DFT results

Compound & Space group & System & Functional & Remark & Result & observed \\
\hline
gallium orthophosphate (GaPO$_4$) & C222$_1$ & - & DFT (r2SCAN) & - & theoretical density 3.27 g/cc; signed distance to the hull of all other phases (positive above) 8 meV per atom; E$_{coh}$ 5.20 eV per atom & density 3.26 g/cm³ (orthorhombic (pseudotetragonal), metastable modification, X-ray density) \\
orthorhombic tungsten monoboride & - & - & linear response in r2SCAN & - & r2SCAN electron-phonon coupling strength 0.67 & - \\
Pt2Si & I4/mmm & (001) surface & DFT-PBEsol & - & surface formation energy 1.66 J/m2 & - \\
Cr3Si-type OsMo$_3$(221) surface & - & - & DFT (r2SCAN) & - & work function 4.28 eV & - \\
ZnYAsO & P4/nmm & - & hybrid DFT (HSE06) & - & calculated minimum direct band gap 1.81 eV; calculated E$_g$ (with SOC) 1.71 eV; theoretical density 5.89 g/cc; signed distance to the hull of all other phases (positive above) -15 meV per atom & band gap 1.9 eV (optical) \\
GaInZnTe$_4$(100) surface & I$\bar{4}$ & - & DFT (r2SCAN) & - & surface formation energy 0.37 J/m2 & - \\
monoclinic lanthanum orthophosphate & - & - & hybrid DFT (HSE06) & - & calculated minimum direct band gap 7.61 eV & band gap 8.7 eV \\
Ti$_3$Y$_4$O$_{12}$ & P$\bar{1}$ & - & a fit to the RPA's screening (on r2SCAN's bands) & - & inverse screening length 1.42 Å⁻¹ & - \\
Be$_{13}$Sc & Fm$\bar{3}$c & - & DFT (r2SCAN) & - & average volume per atom 9.0 Å^3/atom & - \\
Ga$_2$Ca$_3$O$_6$ & I4/mmm & - & hybrid DFT (HSE06) & - & calculated minimum direct band gap 4.18 eV; theoretical density 4.38 g/cc; signed distance to the hull of all other phases (positive above) 86 meV per atom & - \\
lanthanum(III) tungstate (La$_2$W$_3$O$_{12}$) & C2/c & (110) facet & DFT (r2SCAN) & perhaps lowered by a distortion & surface formation energy 0.55 J/m2 & - \\
CrB-type vanadium monoboride & Cmcm & - & DFT-PBEsol & - & bulk modulus 290 GPa & - \\
tetragonal zircon BiVO4 & I41/amd & temperature: 300, grain: 20 & DFT-PBEsol & - & κ$_L$ along the c axis at room temperature from the phonon BTE with PBEsol 3.00 W/(m·K) & BiVO4 (C2/c): thermal conductivity 1.74 W/(m K) (polycrystal, 96% dense, 295 K, laser flash diffusivity with DSC heat capacity) \\
Ni$_{13}$Co$_3$(101) surface & Amm2 & - & r2SCAN+rVV10 & - & surface formation energy 2.60 J/m2 & - \\
Ti$_7$Al$_2$O$_{15}$ & C2/m & - & r2SCAN+DMFT at 600 K, paramagnetic, with an assumed rate for phonons & with mostly assumed scattering & dc resistivity ρ at T = 600 K (DMFT) 378 μΩ cm & - \\
Au$_4$RbSb$_4$ & P4$_2$/nmc & - & r2SCAN+rVV10 & - & theoretical density 9.73 g/cc; signed distance to the hull of all other phases (positive above) 60 meV per atom; E$_{coh}$ 3.13 eV per atom; density of states at the Fermi energy 0.23 per eV per atom & - \\
SnGe & F-43m & (111) surface & DFT (r2SCAN) & - & surface formation energy 1.02 J/m2 & - \\
Pd$_2$SrAs$_2$ & I4/mmm & - & DFT-PBEsol & - & theoretical density 7.72 g/cc; signed distance to the hull of all other phases (positive above) 5 meV per atom; density of states at the Fermi energy 0.37 per eV per atom & - \\
Sc$_7$C$_2$Cl$_{10}$ & C2/m & - & DFT (r2SCAN) & - & largest site-resolved magnetic moment 0.29 μ_B; spontaneous magnetization 0.00 T; magnitude of the spin polarization at the Fermi level 0.00 %; min(E$_{non}$-FM) − E$_{FM}$ -32 meV per magnetic atom & - \\
europium thioaluminate (EuAl$_2$S$_4$) & Fddd & temperature: 300 & DFT (r2SCAN) & without scattering by spins & highest principal lattice thermal conductivity (LTC) at room temperature from an r2SCAN phonon BTE calculation 3.79 W/(m·K); average LTC at room temperature excluding isotope scattering, from r2SCAN Boltzmann transport calculations 2.90 W/(m·K); κ$_{ph}$,a (300 K, r2SCAN BTE) 3.79 W/(m·K); lattice contribution to the thermal conductivity along b at room temperature (Boltzmann transport, r2SCAN meta-GGA) 1.97 W/(m·K); lattice thermal conductivity along the c axis at room temperature (BTE, r2SCAN) 2.90 W/(m·K) & - \\
BaMg2P2 & P-3m1 & temperature: 300 & Boltzmann equation in PBEsol & - & directionally averaged lattice thermal conductivity κ$_l$ at room temperature from the phonon BTE with PBEsol force constants 5.76 W/(m·K); smallest principal value of the PBEsol BTE lattice thermal conductivity tensor at room temperature 4.85 W/(m·K); lattice thermal conductivity anisotropy κ$_{max}$/κ$_{min}$ at room temperature (PBEsol, BTE) 1.28; mean relative phonon linewidth at room temperature (BTE, PBEsol) 1.34 %; relative contribution of phonon coherences to the lattice thermal conductivity at room temperature (BTE, PBEsol) 1.39 % & - \\
ZnMg$_{14}$CuO$_{16}$ & Cmmm & - & r2SCAN+U & - & average volume per atom 9.3 Å^3/atom & - \\
ScSn2 & I41/amd & - & Meep, on r2SCAN & - & 365 nm extinction ratio as a wire-grid polarizer 31.5 dB; transmission of the wire grid at 365 nm 68 % & - \\
Ga3AlN4 & P3m1 & - & hybrid DFT (HSE06) & - & calculated minimum direct band gap 3.64 eV & Ga3AlN4 (alloy, P63mc): band gap 3.95 eV (film, 106 nm, 300 K, spectroscopic ellipsometry) \\